Calculated properties

## orthorhombic tridymite (silica) [C222_1, no. 20]
PBE results
lattice constant a: 5.044 Å
lattice constant b: 8.924 Å
lattice constant c: 8.378 Å
density: 2.117 g/cm³
mean distance to the nearest neighbour: 1.620 Å
shortest distance between two atoms: 1.616 Å
lab value: a = 5.034, b = 8.755, c = 8.212 Å (diffraction, on the paper's own axes), density 2.26 g/cm³ (α-tridymite, natural mineral)

## Pb2GeSi3C3Sn3 [Cm, no. 8]
r2SCAN results
remark: doubtful
density of states within about 0.4 eV of the Fermi level: 0.205 states/eV per atom